Calculated properties

1. matlockite-type bismuthyl iodide: r2SCAN atomic volume 26 Å³/atom; vs measured: volume = 24.34 Å³/atom (295 K, diffraction)
2. cubic cobalt monoxide (Fm-3m, #225): LDA atomic volume 8 Å³/atom; vs measured: volume = 9.68 Å³/atom (diffraction)
3. Ca3Fe2Si3O12 (Ia-3d, #230): rev-vdW-DF2 spin moment at the Fe site 3.83 μB
4. Ir3Ge7-type molybdenum antimonide: RPBE spin moment at the Mo site 0.00 μB
5. Fe2MnGa (Fm-3m, #225): r²SCANh calculated band-gap energy 0.0 eV
6. CuSe3Br (Pmna, #53): r²SCAN+D3 G_iso 13.2 GPa, Young's modulus (isotropic average) 33.4 GPa, orientation-averaged Poisson's ratio 0.270, elastic stiffness coefficient c11 79.6 GPa, elastic stiffness coefficient c12 12.9 GPa, elastic stiffness coefficient c13 24.1 GPa
7. PrFe4P12 (Im-3): PBE+D3 (remark: 4f moments left out) spin moment at the Fe site 0.00 μB
8. uranium tetraboride (UB4) (P4/mbm, #127): PBEsol cell parameter a 6.978 Å, lattice parameter c 3.916 Å; vs measured: a = 7.075, c = 3.979 Å (diffraction)
9. chalcopyrite silver indium diselenide (I-42d, #122): optB88-vdW atomic volume 29 Å³/atom; vs measured: volume = 27.00 Å³/atom (diffraction)
10. orthorhombic BaI2 (Pnma): r2SCAN formation energy -2.1 eV per atom; vs measured: formation enthalpy = -602 kJ/mol (298 K)
11. Ba3P3O10Cl (Pca21, #29): MS2 cell parameter a 14.247 Å, lattice parameter b 5.604 Å, lattice parameter c 14.202 Å; vs measured: a = 14.277, b = 5.597, c = 14.159 Å (293 K, diffraction, on the paper's own axes)
12. FeGe(OH)6 (P1, #1): PBE+D3 (remark: D3 may have made this false) magnetization M 0.3 Bohr magnetons per atom